Simulation summary

HSE06 predicts that GdPdSb in F-43m has a theoretical band gap E$_{g}$ of 0.3 eV.

PBEsol gives B3GaP4 in P3m1 a lowest zone-center optical phonon frequency (negative if imaginary) of 90.70 cm^-1.

PBEsol gives silver aluminium selenide in P$\bar{4}$m2 (remark: without LO-TO splitting) a top zone-centre optical mode of 385 cm^-1.

PET-OMAD-S (machine-learned potential) gives Li2MgHgAs2 in P-4m2 a mean atomic volume of 20 A^3/atom.

Measurements on Ge (Fd-3m) find a volume of 22.64 Å³/atom (298 K, diffraction). r2SCAN predicts that Ge in Cmcm has a mean atomic volume of 25 A^3/atom.

PBEsol predicts that C4 Cr1 Si2 Ti1 in P3m1 has a D(E) averaged from about 0.2 eV below to about 0.2 eV above E$_{F}$ of 0.288 states/eV per atom, a spin polarization near the Fermi level of 10.46 %, a G$_{Hill}$ of 57.83 GPa, a polycrystalline Young's modulus (Hill) of 158.0 GPa, a c$_{11}$ of 343.1 GPa and a c$_{12}$ of 128.8 GPa.

r2SCAN+SOC gives strontium titanium nitride (SrTi$_{2}$N$_{3}$) in Immm a ΔH$_{f}$ of -1.7 eV/atom.

Hartree-Fock predicts that nickel orthosilicate spinel (+1.6% biaxial strain parallel to (110), zero out-of-plane strain) has a magnetization M of 0.6 μB/atom.

WC gives Al2 Cu1 P1 S2 in I$\bar{4}$m2 a mean atomic volume of 19 A^3/atom.

Experiment gives unstrained ZrO2 (phase not stated) an electronic permittivity of 4.84 and a refractive index of 2.13. SOGGA11 predicts that zirconium dioxide in C2/m (in the SnO$_{2}$ lattice) has a mean clamped-ion dielectric constant of 4.058 and a n$_{∞}$ (orientational average) of 2.014.

LDA predicts that barium silver vanadium sulfide (BaAg$_{2}$VS$_{4}$) in I222 has a magnetization M of 0.1 μB/atom.

SCAN+rVV10 predicts that Zr$_{4}$WCr intermetallic in P4/mmm (in the Ta$_{4}$WCr lattice) (remark: doubtful) has a magnetization M of 0.2 μB/atom.

PBEsol predicts that Cl1 O2 Rb1 in Cmcm (+3.6% shear deformation between [001] and [100]) has an energy difference ΔE with respect to the unstrained lattice of 0.384 meV/atom and a stress in shear of 0.177 GPa.

optB88-vdW gives cobalt(II) selenide in P6$_{3}$/mmc a D(E) averaged from about 0.2 eV below to about 0.2 eV above E$_{F}$ of 1.002 states/eV per atom.

LAK gives potassium rhodium telluride (KRhTe$_{2}$) in R$\bar{3}$m a theoretical minimum vertical band gap of 1.034 eV.

r2SCAN predicts that LuCoIrGe₂ in I4̄m2 (-0.75% equibiaxial strain in (001)) (remark: without LO-TO splitting) has a top zone-centre optical mode of 304 cm^-1.

LDA gives Au1 Br1 O2 Sr2 in R$\bar{3}$m (remark: doubtful: it includes the strain energy of another functional's geometry) a ΔH$_{f}$ of -2.3 eV/atom.

BLYP gives BaZn$_{2}$Al$_{3}$ intermetallic in P6/mmm a ΔH$_{f}$ of -0.3 eV/atom.

r2SCAN predicts that Nb8Au in I4/mmm has an a-axis length of 9.737 Å, a cell parameter along the c axis of 3.404 Å, a mass per unit volume of 9.675 g/cm³ and a nearest-neighbor distance averaged over all atoms of 2.834 Å.

HSE06+D3(BJ) predicts that copper gold fluoride (CuAuF$_{4}$) in C2/m has a theoretical band gap E$_{g}$ of 2.5 eV.

MACE-MPA-0 (machine-learned potential) gives Cs1 S2 Sb1 in R$\bar{3}$m a ΔH$_{f}$ of -0.6 eV/atom.

PET-OMat-S (machine-learned potential) predicts that half-Heusler HfPtGe in F$\bar{4}$3m (P = 10 GPa) has a mean atomic volume of 19 A^3/atom.

r2SCAN+rVV10 predicts that CuAu$_{2}$Zn intermetallic in I$\bar{4}$m2 has a ΔH$_{f}$ of -0.1 eV/atom.

r2SCAN gives barium calcium selenide (BaCa$_{3}$Se$_{4}$) in P4/mmm (P = 6 GPa) a volume change of -9.797 %.

Experimentally, unstrained V3Ir (A15, Pm-3n) has a band gap of 0 eV (a metal, no gap). HSE06 gives A15 V3Ir in Pm-3n (+3.6% biaxial strain in the (111) plane, other dimensions held) a theoretical band gap E$_{g}$ of 0.0 eV.

HSE06 gives aluminum gallium selenide (AlGa$_{3}$Se$_{6}$) in Cm a hole effective mass m$_{h}$* harmonically averaged over directions of 0.510 m₀ and a Ga$_{2}$Se$_{3}$–Al$_{2}$Se$_{3}$ mixing energy (I41md endmembers as reference) of 0.792 meV/atom.

HISS gives Ba4 Ge1 P1 in P4/mmm (+1.8% shear deformation between [110] and [001]) a theoretical band gap E$_{g}$ of 0.0 eV.

MACE-MPA-0 (machine-learned potential) gives Br2 N1 Na1 Rb4 in R$\bar{3}$m (remark: doubtful: it relaxed to a cell whose proportions differ from the given one's by over 8%) a c$_{11}$ of 11.94 GPa, a c$_{12}$ of 9.19 GPa, a c$_{13}$ of 8.25 GPa, a c$_{33}$ of 10.08 GPa and a c$_{44}$ of 7.69 GPa.

GFN1-xTB (tight binding) predicts that indium aluminum nitride (In$_{4}$AlN$_{5}$) in R3m (-4.5% axial strain in the [1$\bar{1}$00] direction) has a lowest zone-center optical phonon frequency (negative if imaginary) of 43.33 cm^-1.

PBEsol gives aluminum gallium arsenide (Al$_{2}$GaAs$_{3}$) in R3 (in the Al$_{2}$GaP$_{3}$ lattice) (remark: without LO-TO splitting) a top zone-centre optical mode of 406 cm^-1.

r2SCAN predicts that HfZrCu intermetallic in I4mm has a phonon-limited basal-plane resistivity at 300 K of 28.57 micro-ohm cm, a phonon-limited resistivity along the c axis at 300 K of 41.46 micro-ohm cm, an EPC constant λ of 0.387 and an electron mean free path at 300 K of 6.635 nm.

optPBE-vdW predicts that S1 Se4 Sn2 Te3 Ti2 in P1 (+3.6% shear deformation between [010] and [001]) (remark: doubtful: the gap is so narrow that the bands may be crossed or inverted) has a theoretical band gap E$_{g}$ of 0.1 eV.